According to DFT-PBE, hafnium oxide (space group P4_2/nmc, no. 137) ([001] axis strained uniaxially by +2%) has a calculated minimum direct energy gap of 4.660 eV. Experiment gives unstrained HfO2 (monoclinic, P21/c) a smallest direct gap of 5.61 eV (powder, 300 K, diffuse reflectance).
At the r2SCAN+rVV10 level, TiIr2PtSi4 (space group Pm) shows an electronic DOS in a window of about ±0.2 eV centered on the Fermi energy of 0.443 states/eV per atom.
According to DFT-PBEsol, Mn2FeCo (space group P4/mmm, no. 123) (+2% strain along [001], no Poisson relaxation) has a ⟨d_NN⟩ of 2.427 Å, a minimum distance from Fe to its nearest neighbors of 2.422 Å and a longest Fe–X distance (X = first-shell neighbor) of 2.422 Å.
According to PET-OMAD-S (machine-learned potential), HfZr2O6 (space group Immm, no. 71) (pressurized to 1.5 GPa) has a volume per atom of 10.7 Å³ per atom.
At the MACE-MPA-0 (machine-learned potential) level, MgZnSe2 (space group R3m, no. 160) shows a volume per atom of 25.5 Å³ per atom.
According to DFT (LDA), Sn2MgO3 (space group Cmm2) has a ΔE_f of -1.90 eV atom⁻¹.
At the DFT-PBE level, a sheet of manganese telluride (remark: doubtful) shows a work function φ of 4.22 eV.
According to DFT-PBE, SnSiO4 (space group C2, no. 5) ([001] axis strained uniaxially by -2%) has a strain energy per atom of 0.906 meV/atom and a uniaxial stress σ (positive in tension) of -0.613 GPa.
At the PET-OMat-S (machine-learned potential) level, Ba4GeBr4 (space group P-43m, no. 215) shows a lowest zone-center optical phonon frequency (negative if imaginary) of 34.65 cm⁻¹.
At the r2SCAN+rVV10 level, WMoS4 (space group Pm) shows an electronic DOS in a window of about ±0.4 eV centered on the Fermi energy of 0.282 states/eV per atom.
At the PET-MAD-S 1.6 (machine-learned potential) level, BST50 (space group Amm2, no. 38) ([100] axis strained uniaxially by +0.5%) shows a strain energy per atom of 0.216 meV/atom and a uniaxial stress σ (positive in tension) of 1.118 GPa.
According to DFT-PBEsol, Ba3ZrHf2O9 (space group P4/mmm, no. 123) (-0.5% equibiaxial strain in (001)) has a calculated energy band gap of 3.33 eV.
According to PET-MAD-S 1.6 (machine-learned potential), NbW2CN2 (space group Cm, no. 8) (+1.5% biaxial strain in (001), no Poisson relaxation) has a strain energy per atom of 9.818 meV/atom and an average in-plane normal stress (+ tensile, − compressive) of 9.756 GPa.
According to DFT (LDA), Zn5S4Te (space group I-4m2, no. 119) (-4.5% biaxial strain in (001), no Poisson relaxation) has a calculated minimum direct energy gap of 1.353 eV.
At the r2SCAN+D3(BJ) level, Bi2Te3-type indium(III) telluride shows a crystallographic density D_x of 6.593 g cm⁻³, a ⟨d_NN⟩ of 2.933 Å, an a of 4.270 Å, a cell parameter along the c axis of 29.30 Å and a mean In-site bond distance (CN = 6) of 3.012 Å. As measured, it has a = 4.27, c = 29.65 Å (tetradymite type, high-pressure phase). As measured, In2Te3 (β, F-43m) has a density of 5.73 g/cm³ (300 K).
At the PET-MAD-S 1.6+D3(BJ) (machine-learned potential) level, GaB5N3Sb3 (space group C2, no. 5) shows a lowest zone-center optical phonon frequency (negative if imaginary) of -80.90 cm⁻¹.